Simulation summary

Compound, Symmetry, System, Functional, Remark, Result, observed
serrabrancaite (H2MnPO5), -, "S incorporated on the O sublattice (S_O) (next to 1 P), 1 in 20", HSE06, not the ground state, energy of substitution 3.43 eV, -
double perovskite Ba2YOsO6, -, -, mBEEF, "not the ground state; doubtful: differences from other cells or methods may come from unequal k-meshes, smearings or other settings", maximum local spin moment 2.089 μB, "ordered moment 1.65 μB (cubic ordered double perovskite, for Os, 3.5 K, magnetic neutron powder diffraction)"
LaIrPtGa2, Cmme, "Au incorporated on the Pt sublattice (Au_Pt), 1 in 6", HISS, -, average DOS within approximately ±0.4 eV of the Fermi level 0.382 states/eV per atom, -
Zr3NbCo8, Cm, "neutral Zr vacancy (next to 12 Co and 4 Zr), 36-atom cell, from the pure elements", HSE06, doubtful: it includes the strain energy of another functional's geometry, formation energy E_f 1.06 eV, -
SrCa2YPt, P4/mmm, "neutral Sr vacancy (V_Sr), 30-atom cell", r2SCAN, -, average DOS within approximately ±0.4 eV of the Fermi level 0.757 states/eV per atom, -
Ni3N, P6322, "Mg substituting for Ni, 1 in 18", r2SCAN+rVV10, -, average DOS within approximately ±0.4 eV of the Fermi level 0.548 states/eV per atom, -
BaMg, Pmma, -, PBEsol, -, average DOS within approximately ±0.4 eV of the Fermi level 0.990 states/eV per atom; Hill shear modulus 10.28 GPa; VRH Young's modulus 25.90 GPa; ν_H 0.260; aggregate compressional wave velocity V_P 3.046 km/s; transverse wave speed c_T in a polycrystalline solid 1.735 km/s, -
In4GaN5, Imm2, "(100) face, 3.4 Å film", HSE06, -, nearest-neighbor distance averaged over all atoms 1.954 Å; film thickness measured between the outermost atomic centers 3.232 Å; minimum interatomic distance 1.826 Å, -
Ca2AuZn4Si3, P-4m2, "neutral Si vacancy (V_Si) (8-fold site), 30-atom cell, from the pure elements", PET-OMAD-S (machine-learned potential), -, formation energy E_f 1.36 eV, -
K3Sb2, C2/c, -, vdW-DF-cx, doubtful: it includes the strain energy of another functional's geometry, E_f -0.49 eV per atom, -
GdPd2Si2, Fmmm, -, HSE06, -, theoretical band gap 0.00 eV, -
Ru2Pt3, R-3m, "(10-11) face, 9.4 Å film", HSE06, -, average DOS within approximately ±0.2 eV of the Fermi level 0.970 states/eV per atom, -
YGa6AlN8, P-42m, "neutral Al interstitial (Al_i), 32-atom cell, from the pure elements", MACE-MPA-0 (machine-learned potential), doubtful, formation energy E_f 2.37 eV, -
Y2Au2ZnHg2, Cm, -, r2SCAN, -, V/N 21.6 A^3/atom, -
BaMg11Zn, C2/m, "neutral Ba vacancy, 52-atom cell", r2SCAN+SOC, -, average DOS within approximately ±0.4 eV of the Fermi level 0.437 states/eV per atom, -
tetragonal SrCuO2, -, -, PBEsol+SOC, -, average DOS within approximately ±0.4 eV of the Fermi level 0.219 states/eV per atom, -
Ta3W4Mo, P4/mmm, "(110) surface, 6.8 Å film", r2SCAN, -, nearest-neighbor distance averaged over all atoms 2.723 Å; film thickness measured between the outermost atomic centers 4.517 Å; minimum interatomic distance 2.661 Å, -
Ti5RuFe4, P4/mmm, "Hf incorporated on the Ti sublattice (Hf_Ti) (site 1 of 3), 1 in 20", PBEsol, -, average DOS within approximately ±0.4 eV of the Fermi level 0.488 states/eV per atom, -
YAuSi, P-62m, -, PBEsol, -, average DOS within approximately ±0.2 eV of the Fermi level 0.202 states/eV per atom; Hill shear modulus 58.63 GPa; VRH Young's modulus 150.4 GPa; C11 180.2 GPa; C12 76.28 GPa; C13 84.89 GPa, -
Pt8Te7Se, R3m, -, SG4, doubtful: it includes the strain energy of another functional's geometry, ΔH_mix relative to PtTe (R-3m) and PtSe (R-3m) 1.672 meV/atom, -
NaNpCO5, Pmn21, "neutral O vacancy (V_O) (site 4 of 4), 32-atom cell, from the pure elements", MACE-MPA-0 (machine-learned potential), -, formation energy E_f 4.97 eV, -
CdZn5S5Se, Cm, "neutral Zn vacancy (V_Zn) (site 1 of 5), 36-atom cell, from the pure elements", r2SCAN, -, formation energy E_f 4.18 eV, -
Ca2LaNi, P4mm, "(110) face, 5.0 Å film", PBEsol, -, γ_surf 0.60 J/m^2, -
GdCo9Si2, I41/amd, "Mn incorporated on the Co sublattice (Mn_Co) (12-fold site), 1 in 18", r2SCAN, -, average DOS within approximately ±0.4 eV of the Fermi level 0.906 states/eV per atom; near-E_F spin polarization -51.54 %; net magnetic moment of the simulation cell (spin only) 38.19 μB; maximum local spin moment 6.663 μB, -
WMo3P6SbAs, Cm, -, HSE06, -, theoretical band gap 0.00 eV, -
Ru3Ir2Cu2Al3, P-1, "neutral Al vacancy (V_Al) (8-fold site), 30-atom cell, from the pure elements", HSE06, doubtful: it includes the strain energy of another functional's geometry, formation energy E_f 5.06 eV, -
MgV2O4, I41/amd, "Li incorporated on the vanadium sublattice (Li_V), 1 in 8", PBEsol, doubtful, energy of substitution -0.93 eV, -
Zr2Ti2CuAg, P4mm, -, HSE06, -, theoretical band gap 0.00 eV, -
Sc3Pt2In, P4/mmm, "(110) face, 9.3 Å film", PBEsol, -, γ_surf 1.20 J/m^2, -
simple cubic polonium, -, "(311) face, 6.0 Å film", HSE06, -, E_vac − E_VBM 4.95 eV, -
Ta2NbMo5, I4/mmm, "(100) surface, 6.7 Å film", r2SCAN, -, nearest-neighbor distance averaged over all atoms 2.714 Å; film thickness measured between the outermost atomic centers 4.472 Å; minimum interatomic distance 2.661 Å, -
RbH2OF, Pnma, "(010) face, 8.3 Å film", PBEsol, -, E_vac − E_VBM 6.39 eV, -